NbTiN<sub>2</sub> (P4/mmm, #123), +1% uniaxial strain along [001] by PBEsol -> calculated energy gap 0.0 eV
Rh2O3(II)-type indium(III) oxide, +1.5% biaxial strain in the (001) plane by SCAN -> calculated energy gap 1.3 eV [experiment: unstrained In2O3 (bixbyite): band gap 2.7 eV (approximate, at zone centre, ARPES)]
AuBiF4 (Cmmm) by GW (G0W0 from LDA) -> calculated energy gap 2.5 eV
GeC, sheet, +1.6% uniaxial strain along a shortest lattice vector, other dimensions held by revPBE+D3(BJ) -> calculated energy gap 2.1 eV
ordered Al<sub>0.125</sub>In<sub>0.125</sub>Ga<sub>0.75</sub>Sb<sub>0.75</sub>As<sub>0.25</sub> (Imm2, #44), -2.4% uniaxial strain along [010], other dimensions held by r²SCAN -> calculated energy gap 0.0 eV
ordered In<sub>1.5</sub>Ga<sub>0.5</sub>SbBi (Cm, #8) by PBE+D3(BJ) -> calculated energy gap 0.0 eV
VN (vanadium nitride) (Fm-3m, #225), on the lattice of NbN by r²SCAN -> calculated energy gap 0.0 eV [experiment: unstrained VN (NaCl type, Fm-3m): band gap 0 eV (a metal, no gap)]
InPS<sub>4</sub> (I-4, #82), +1.5% uniaxial strain along [001] by PBE0@PBE -> calculated energy gap 4.1 eV [experiment: unstrained InPS4 (I-4): band gap 3.44 eV]